DFT results

vdW-DF-cx run on beta-potassium chromate finished: unit-cell parameter a = 7.657 angstrom, cell length b = 5.875 angstrom, c-axis length = 10.377 angstrom; vs measured: a = 5.92 Å (oP28, on the paper's own axes)
HSE06 hybrid DFT run on cubic perovskite potassium cobalt fluoride finished: unit-cell parameter a = 4.085 angstrom; vs measured: a = 4.069 Å (perovskite, 298 K, cubic or pseudocubic cell)
DFT (PBE) run on Bi2Ba3TeO9 [P-3c1, trigonal] finished: unit-cell parameter a = 6.262 angstrom, c-axis length = 15.000 angstrom; vs measured: a = 6.183, c = 14.864 Å (diffraction)
rev-vdW-DF2 run on A15 Nb3Sn [Pm-3n] finished: unit-cell parameter a = 5.288 angstrom; vs measured: a = 5.29 Å (A15, annealed at 1200 C)
DFT (PBE) run on α-antimony tetroxide finished: unit-cell parameter a = 5.571 angstrom, cell length b = 4.912 angstrom, c-axis length = 11.979 angstrom; vs measured: a = 5.436, b = 4.81, c = 11.76 Å (diffraction, on the paper's own axes)
RPBE run on monoclinic zirconia finished: unit-cell parameter a = 5.230 angstrom, cell length b = 5.269 angstrom, c-axis length = 5.431 angstrom, β angle = 99.73 deg; vs measured: a = 5.147, b = 5.205, c = 5.319 Å (powder XRD, on the paper's own axes)
RPBE run on chalcopyrite cadmium germanium arsenide finished: unit-cell parameter a = 6.124 angstrom, c-axis length = 11.593 angstrom; vs measured: a = 5.943 Å
vdW-DF3-opt2 run on Na3AlF6 [P21/c] finished: unit-cell parameter a = 5.391 angstrom, cell length b = 5.616 angstrom, c-axis length = 9.424 angstrom, β angle = 124.57 deg; vs measured: a = 5.392, b = 5.601, c = 7.756 Å (monoclinic alpha phase, powder, 5 K, P21/n setting, neutron diffraction, on the paper's own axes)
r2SCAN+rVV10 run on Bi3O4Cl [C2/c, monoclinic] finished: unit-cell parameter a = 19.224 angstrom, cell length b = 5.647 angstrom, c-axis length = 5.676 angstrom, β angle = 105.95 deg
RPBE run on magnetoplumbite-type barium hexaferrite finished: unit-cell parameter a = 5.948 angstrom, c-axis length = 23.620 angstrom; vs measured: a = 5.893, c = 23.194 Å (magnetoplumbite (M-type), 298 K)
r2SCAN0 run on Lu5Si3 [P63/mcm, hexagonal] finished: unit-cell parameter a = 8.215 angstrom, c-axis length = 6.161 angstrom; vs measured: a = 8.21 Å
MS2 run on rubidium cobalt fluoride [Pm-3m, cubic] finished: unit-cell parameter a = 4.118 angstrom; vs measured: a = 4.138 Å (cubic perovskite, 298 K)
DFT (PBE) run on rhombohedral perovskite praseodymium aluminate finished: unit-cell parameter a = 5.403 angstrom, c-axis length = 13.087 angstrom; vs measured: a = 5.334, c = 12.97 Å
vdW-DF3-opt2 run on NaTl-type InLi finished: unit-cell parameter a = 6.829 angstrom; vs measured: a = 6.8 Å (B32)
PBE0 run on LuMnO3 [P63cm] finished: unit-cell parameter a = 6.038 angstrom, c-axis length = 11.349 angstrom; vs measured: a = 6.04, c = 11.395 Å (single crystal, powder X-ray diffraction of ground crystal)
AM05 run on CuAl2-type diiron boride finished: unit-cell parameter a = 4.980 angstrom, c-axis length = 4.139 angstrom; vs measured: a = 5.132 Å (tetragonal)
PBE0 run on ErVO4 [I41/amd] finished: unit-cell parameter a = 7.065 angstrom, c-axis length = 6.219 angstrom; vs measured: a = 7.1, c = 6.28 Å (powder XRD)
MS2 run on vysotskite (PdS) [P42/m] finished: unit-cell parameter a = 6.455 angstrom, c-axis length = 6.643 angstrom; vs measured: a = 6.44, c = 6.64 Å (PdS type)
BEEF-vdW run on InCsCl3 [I4/m, tetragonal] finished: unit-cell parameter a = 17.597 angstrom, c-axis length = 11.357 angstrom
r2SCAN meta-GGA run on manganese germanium diphosphide [I-42d, tetragonal] finished: unit-cell parameter a = 5.579 angstrom, c-axis length = 10.599 angstrom
AM05 run on Hf2InC MAX phase [P63/mmc] finished: unit-cell parameter a = 3.286 angstrom, c-axis length = 14.715 angstrom; vs measured: a = 3.304 Å (powder, X-ray diffraction)
rVV10 run on tetragonal AuCsCl3 perovskite [I4/mmm, tetragonal] finished: unit-cell parameter a = 7.419 angstrom, c-axis length = 10.879 angstrom; vs measured: a = 7.51, c = 10.89 Å (K7_6)
optB86b-vdW run on CuBa2TeO6 [C2/m, monoclinic] finished: unit-cell parameter a = 10.301 angstrom, cell length b = 5.721 angstrom, c-axis length = 10.202 angstrom, β angle = 107.58 deg
LAK run on lead sesquioxide [P21/c, monoclinic] finished: unit-cell parameter a = 7.713 angstrom, cell length b = 5.771 angstrom, c-axis length = 7.994 angstrom, β angle = 112.94 deg